We ran HSE on trigonal Ca<sub>2</sub>Au<sub>2</sub>AsSb in No. 156 (+3% (0001) biaxial strain) and found that its average DOS within approximately ±0.2 eV of the Fermi level is 0.035 states/eV per atom. We ran vdW-DF-cx on rhombohedral Au<sub>2</sub>Cu<sub>3</sub> in No. 166 and found that its average DOS within approximately ±0.2 eV of the Fermi level is 0.293 states/eV per atom. When monoclinic AsAl<sub>3</sub>N<sub>3</sub>Sb in No. 8 is calculated with r²SCAN, the average DOS within approximately ±0.2 eV of the Fermi level is 0.050 states/eV per atom. When tetragonal Mn<sub>2</sub>Mo<sub>3</sub>Pt<sub>2</sub>Ni<sub>3</sub> in No. 123 (+2% (110) biaxial strain) is calculated with BEEF-vdW, the average DOS within approximately ±0.2 eV of the Fermi level is 0.838 states/eV per atom, the spin polarisation near the Fermi level is -6.83 % and the highest spin moment of any atom is 3.472 Bohr magnetons. When SnS in P63/mmc is calculated with HSE, the average DOS within approximately ±0.2 eV of the Fermi level is 0.136 states/eV per atom. When fcc Ir in Fm-3m (+1.5% shear strain between [110] and [001]) is calculated with optB88-vdW, the average DOS within approximately ±0.2 eV of the Fermi level is 0.983 states/eV per atom, the average v<sub>F</sub> is 7.528 10⁵ m/s, the strain energy is 2.740 meV per atom and the τ<sub>shear</sub> is 3.811 GPa. We ran LDA on LaCoPb in P4/nmm and found that its average DOS within approximately ±0.2 eV of the Fermi level is 0.964 states/eV per atom, its spin polarisation near the Fermi level is -4.52 %, its single-crystal elastic constant C11 is 112.1 GPa, its single-crystal elastic constant C12 is 61.82 GPa, its single-crystal elastic constant C13 is 42.67 GPa and its single-crystal elastic constant C33 is 114.0 GPa. We ran r²SCAN on rhombohedral PdF<sub>3</sub> in No. 167 and found that its average DOS within approximately ±0.2 eV of the Fermi level is 0.582 states/eV per atom. When tetragonal Sc<sub>3</sub>TaCo<sub>4</sub> in No. 123 is calculated with GGA-PBEsol, the average DOS within approximately ±0.2 eV of the Fermi level is 0.887 states/eV per atom. We ran GGA-PBEsol on cubic TaCo<sub>4</sub>Au in No. 216 (AFM, alternating (001) planes) and found that its average DOS within approximately ±0.2 eV of the Fermi level is 1.862 states/eV per atom, its highest spin moment of any atom is 0.000 Bohr magnetons and its E − E(FM start) is 29.23 meV per Co atom. We ran GGA-PBEsol on TlFeSe2 in C2/m (-3% uniaxial strain along [010]) (remark: not the ground state; doubtful) and found that its average DOS within approximately ±0.2 eV of the Fermi level is 0.665 states/eV per atom, its strain energy is 6.749 meV per atom and its uniaxial stress (tension positive) is -3.071 GPa. We ran vdW-DF3-opt2 on A15 V3Ir in Pm-3n and found that its average DOS within approximately ±0.2 eV of the Fermi level is 0.672 states/eV per atom. We ran HSE on orthorhombic TaNbPd<sub>4</sub> in No. 65 and found that its average DOS within approximately ±0.2 eV of the Fermi level is 0.348 states/eV per atom. We ran WC on tetragonal WMo<sub>2</sub>SiN<sub>2</sub> in No. 99 and found that its average DOS within approximately ±0.2 eV of the Fermi level is 0.440 states/eV per atom. When trigonal Fe<sub>2</sub>In in No. 164 is calculated with WC, the average DOS within approximately ±0.2 eV of the Fermi level is 0.506 states/eV per atom, the average v<sub>F</sub> is 4.864 10⁵ m/s, the spin polarisation near the Fermi level is -13.00 % and the highest spin moment of any atom is 2.433 Bohr magnetons. We ran GGA-PBEsol on cubic SrIn<sub>3</sub> in No. 221 (remark: doubtful) and found that its average DOS within approximately ±0.2 eV of the Fermi level is 0.521 states/eV per atom and its average v<sub>F</sub> is 7.917 10⁵ m/s. We ran optB86b-vdW on cubic CsTlCl<sub>3</sub> in No. 221 and found that its average DOS within approximately ±0.2 eV of the Fermi level is 0.205 states/eV per atom. When tetragonal LaIr<sub>2</sub>Zn<sub>2</sub> in No. 139 is calculated with GGA-PBEsol, the average DOS within approximately ±0.2 eV of the Fermi level is 0.443 states/eV per atom. We ran revTPSS on B1 HfN and found that its average DOS within approximately ±0.2 eV of the Fermi level is 0.298 states/eV per atom and its average v<sub>F</sub> is 11.10 10⁵ m/s. We ran GGA-PBEsol on monoclinic Co<sub>3</sub>PtNi<sub>2</sub> in No. 10 (+1.5% uniaxial strain parallel to [010]) and found that its average DOS within approximately ±0.2 eV of the Fermi level is 1.180 states/eV per atom, its spin polarisation near the Fermi level is -70.20 %, its highest spin moment of any atom is 1.769 Bohr magnetons, its strain energy is 2.843 meV per atom and its uniaxial stress (tension positive) is 5.052 GPa. We ran r²SCAN on CrV2WN4 in P-6m2 (+3% uniaxial strain along [0001]) and found that its average DOS within approximately ±0.2 eV of the Fermi level is 0.578 states/eV per atom, its strain energy is 18.85 meV per atom and its uniaxial stress (tension positive) is 22.60 GPa. When Ba2HfTaO6 in P4/mmm (+2% biaxial strain in the (110) plane) is calculated with BEEF-vdW, the average DOS within approximately ±0.2 eV of the Fermi level is 0.268 states/eV per atom, the strain energy is 11.10 meV per atom and the mean in-plane stress σ<sub>∥</sub> (positive = tensile) is 6.140 GPa. When L12 Fe<sub>3</sub>Pt in No. 221 (+0.5% (111) biaxial strain) is calculated with LAK, the average DOS within approximately ±0.2 eV of the Fermi level is 0.685 states/eV per atom, the average v<sub>F</sub> is 3.564 10⁵ m/s, the spin polarisation near the Fermi level is -73.45 % and the highest spin moment of any atom is 3.118 Bohr magnetons. Measurements on unstrained Fe3Pt (Pm-3m) find an ordered moment of 2.7 μB (for Fe). We ran HSE on Rh4CuAl5 in P4/mmm (-2.4% biaxial strain in the (001) plane) (remark: doubtful) and found that its average DOS within approximately ±0.2 eV of the Fermi level is 0.151 states/eV per atom. When tetragonal HfTiZr<sub>4</sub>Si<sub>4</sub> in No. 83 (+1% (001) biaxial strain) is calculated with r²SCAN, the average DOS within approximately ±0.2 eV of the Fermi level is 0.825 states/eV per atom, the strain energy is 2.926 meV per atom and the mean in-plane stress σ<sub>∥</sub> (positive = tensile) is 2.617 GPa. We ran HSE on cubic KNbSe<sub>3</sub> in No. 221 and found that its average DOS within approximately ±0.2 eV of the Fermi level is 0.307 states/eV per atom. We ran GGA-PBEsol on tetragonal CoPd<sub>3</sub> in No. 129 and found that its average DOS within approximately ±0.2 eV of the Fermi level is 1.427 states/eV per atom, its spin polarisation near the Fermi level is -28.32 %, its G<sub>H</sub> is 73.61 GPa, its aggregate Young's modulus Y (VRH) is 197.7 GPa, its single-crystal elastic constant C11 is 348.6 GPa and its single-crystal elastic constant C12 is 107.6 GPa. When monoclinic Zr<sub>2</sub>NiGeSi in No. 12 (-1.2% (001) biaxial strain) is calculated with HSE, the average DOS within approximately ±0.2 eV of the Fermi level is 0.401 states/eV per atom, the strain energy is 4.270 meV per atom and the mean in-plane stress σ<sub>∥</sub> (positive = tensile) is -3.743 GPa. When orthorhombic Ru<sub>2</sub>NiAgAl<sub>6</sub> in No. 38 is calculated with AM05, the average DOS within approximately ±0.2 eV of the Fermi level is 0.150 states/eV per atom. We ran OFR2 on trigonal RuW<sub>3</sub>C<sub>2</sub>N<sub>2</sub> in No. 156 and found that its average DOS within approximately ±0.2 eV of the Fermi level is 0.488 states/eV per atom. We ran mBEEF on orthorhombic NiCu<sub>5</sub>Sn<sub>2</sub> in No. 25 (lattice fixed to that of AgCu<sub>5</sub>Sn<sub>2</sub>) and found that its average DOS within approximately ±0.2 eV of the Fermi level is 0.380 states/eV per atom. When NbGeO4 in Cmmm is calculated with GGA-PBEsol, the average DOS within approximately ±0.2 eV of the Fermi level is 0.261 states/eV per atom.